{"compound": "Sc2MgN", "space_group": "P63/mmc, No. 194", "method": "LAK", "DOS near EF (about ±0.2 eV) [states/eV per atom]": 0.902}
{"compound": "MnBiCu2Se4", "space_group": "I-42m, No. 121", "system": "in the Cu2InMnSe4 lattice", "method": "DFT-r2SCAN", "DOS near EF (about ±0.2 eV) [states/eV per atom]": 0.307, "spin polarization near the Fermi level [%]": 75.51, "highest spin magnetic moment among all atomic sites [μ_B]": 4.121}
{"compound": "FeRe3", "space_group": "P63/mmc, No. 194", "system": "in the Mn3Fe lattice", "method": "DFT-PBEsol", "DOS near EF (about ±0.2 eV) [states/eV per atom]": 0.742}
{"compound": "InZrSc2", "space_group": "P4/mmm, No. 123", "method": "DFT-r2SCAN", "DOS near EF (about ±0.2 eV) [states/eV per atom]": 0.846, "avg. Fermi velocity vF [10⁵ m/s]": 3.327, "Hill-averaged shear modulus GH [GPa]": 45.21, "Hill-averaged Young's modulus [GPa]": 113.1, "c11 [GPa]": 134.9, "c12 [GPa]": 28.21}
{"compound": "Cs2ZnCl3F2", "space_group": "Amm2", "system": "+1% uniaxial strain along [010]", "method": "DFT-r2SCAN", "DOS near EF (about ±0.2 eV) [states/eV per atom]": 1.024}
{"compound": "L12 Pt3Ti", "method": "DFT-PBEsol", "remark": "doubtful", "DOS near EF (about ±0.2 eV) [states/eV per atom]": 0.453}
{"compound": "Hf3Sn", "space_group": "P63/mmc", "method": "vdW-DF3-opt1", "DOS near EF (about ±0.2 eV) [states/eV per atom]": 0.758}
{"compound": "Fe3Ge2", "space_group": "R-3m, No. 166", "system": "parallel (FM) spin order", "method": "DFT-r2SCAN", "DOS near EF (about ±0.2 eV) [states/eV per atom]": 0.461, "spin polarization near the Fermi level [%]": -10.56, "highest spin magnetic moment among all atomic sites [μ_B]": 2.427}
{"compound": "InCuPd4", "space_group": "F-43m, No. 216", "method": "MS-PBEl", "DOS near EF (about ±0.2 eV) [states/eV per atom]": 0.577}
{"compound": "Ge2Si", "space_group": "P63/mmc, No. 194", "method": "DFT-r2SCAN", "DOS near EF (about ±0.2 eV) [states/eV per atom]": 0.406}
{"compound": "USbTe", "space_group": "I4/mmm", "method": "LDA (VWN)", "DOS near EF (about ±0.2 eV) [states/eV per atom]": 2.836, "spin polarization near the Fermi level [%]": 89.24, "highest spin magnetic moment among all atomic sites [μ_B]": 2.196, "measured": "USbTe (tetragonal P4/nmm): ordered moment 1.93 μB (single crystal, for U, magnetization)"}
{"compound": "Mn3Ge", "space_group": "Pm-3m", "system": "+3% uniaxial strain along [001], other dimensions held", "method": "DFT-PBEsol", "DOS near EF (about ±0.2 eV) [states/eV per atom]": 1.179, "avg. Fermi velocity vF [10⁵ m/s]": 1.839, "spin polarization near the Fermi level [%]": 52.63, "highest spin magnetic moment among all atomic sites [μ_B]": 1.751, "magneto-crystalline anisotropy energy per atom (positive values indicate an easy axis) [meV atom⁻¹]": -0.054, "uniaxial magnetocrystalline anisotropy constant Ku (positive for easy axis) [MJ/m³]": -0.724, "measured": "unstrained Mn3Ge (D0_22, I4/mmm): magnetic anisotropy constant 0.91 MJ/m³ (298 K); unstrained Mn3Ge (hexagonal, breathing kagome, P63/mmc): ordered moment 2.2 μB (for Mn, 10 K, polarized neutron diffraction)"}